DFT results

With PET-OMat-S (machine-learned potential), we obtain for intermetallic Pd6Pt2Zn3Cd (I4mm, No. 107) an elastic Debye temperature of 275.8 K. With PBEsol, we obtain for Sc4AlInN6 (Cmmm) a formation energy of -1.5 eV per atom. With PBEsol, we obtain for the (101) facet of BaAl2Ge2 (barium aluminum germanide) (I4/mmm, No. 139) (12.1 Å thick layer) a work function of 4.1 eV. Experiment gives ZnO (P63mc) an electron affinity of 4.42 eV (photoemission ionisation energy minus band gap). Calculations on the (001) facet of zinc oxide (Pnma, No. 62) (13.0 Å thick layer) with HLE16 yield an electron affinity of 4.0 eV. With PBEsol, we obtain for a neutral Ga vacancy (site 1 of 2) in InGa3P2As2 (Amm2) (32-atom cell, from the pure elements) (remark: doubtful) a formation energy of 3.4 eV. Calculations on the point defect Au_{V} in Mg2VO4 (magnesium vanadium oxide) (Fd-3m, No. 227) (1-in-4 replacement) with PBEsol yield a lattice constant a of 8.459 Å, a mean distance from the doped site to its 4 nearest neighbours of 2.150 Å and a change in volume per atom of 4.801 %. With r2SCAN+rVV10, we obtain for intermetallic Ba5AuAg4 (P4/mmm, No. 123) a density of states within about 0.2 eV of the Fermi level of 0.845 states/eV per atom. Calculations on the (110) facet of arsenopyrite-type FeAsTe (8.2 Å thick layer) with SevenNet-l3i5 (machine-learned potential) yield a surface energy of 1.0 J/m². With vdW-DF-cx, we obtain for the point defect Vac_{Ni} (q = 0) (next to 3 As) in La2Ni2AsP (P-6m2, No. 187) (simulation box of 24 atoms) a density of states within about 0.4 eV of the Fermi level of 0.553 states/eV per atom. With HSE12s, we obtain for CuCdGaS3 (copper cadmium gallium sulfide) (Cm, No. 8) a theoretical band gap of 1.6 eV. Calculations on a neutral P vacancy (site 2 of 2) in Al4NP2As (Pmm2) (32-atom cell) with PBEsol yield a theoretical gap between filled and empty levels of 0.000 eV. With MACE-MPA-0 (machine-learned potential), we obtain for the point defect Cu_{Si} (6-fold site) in Zr2Ni12Si7 (zirconium nickel silicide) (P-3, No. 147) (1-in-14 replacement) a substitution energy of 1.6 eV. With LDA, we obtain for the point defect Sb_{Ti} (q = 0) (14-fold site) in Ti6CoSb2 (titanium cobalt antimonide) (P-62m, No. 189) (simulation box of 27 atoms) a density of states within about 0.4 eV of the Fermi level of 0.917 states/eV per atom. With LDA, we obtain for intermetallic Ta10W (C2/m, No. 12) a density of states within about 0.4 eV of the Fermi level of 1.248 states/eV per atom. With OFR2, we obtain for Sc6ON4 (C2/m, No. 12) a formation energy of -2.2 eV per atom. With PBEsol, we obtain for the (010) facet of Si3CSn2 (Cm, No. 8) (5.8 Å thick layer) a work function of 4.8 eV. With SCAN+rVV10, we obtain for Tl4InBr5 (thallium indium bromide) (I4/m, No. 87) a theoretical band gap of 2.2 eV. With r2SCAN+rVV10, we obtain for SrNi4O8 (R-3m) a largest spin moment on one atom of 1.685 μB. Calculations on the point defect Ni_{Ge} in quartz-type germania (1-in-9 replacement) with PBEsol yield a substitution energy of 5.3 eV. With PBEsol+DMFT, we obtain for the point defect Pt_{Fe} in intermetallic NbFeNiGa (I-4m2, No. 119) (1-in-8 replacement) a largest lasting moment of a d shell in the paramagnet of 0.489 μB and a largest instantaneous moment of a d shell of 1.809 μB. Calculations on the (100) surface of ZrTi3Ge2 (I4mm) (3.7 Å film) with r²SCAN yield a density of states within about 0.2 eV of the Fermi level of 1.287 states/eV per atom. Calculations on the (110) facet of intermetallic CaRu2Ga3 (Cmcm, No. 63) (6.0 Å thick layer) with LDA yield a density of states within about 0.2 eV of the Fermi level of 0.702 states/eV per atom. With LDA, we obtain for Nb10Si6C (P-31m, No. 162) a density of states within about 0.4 eV of the Fermi level of 0.482 states/eV per atom. Calculations on the point defect Sb_{Te} (next to 2 Ga and 1 In) in In4Ga2Te3Se3 (Cm, No. 8) (1-in-9 replacement) with PET-OMAD-S+D3(BJ) (machine-learned potential) yield a substitution energy of 0.9 eV.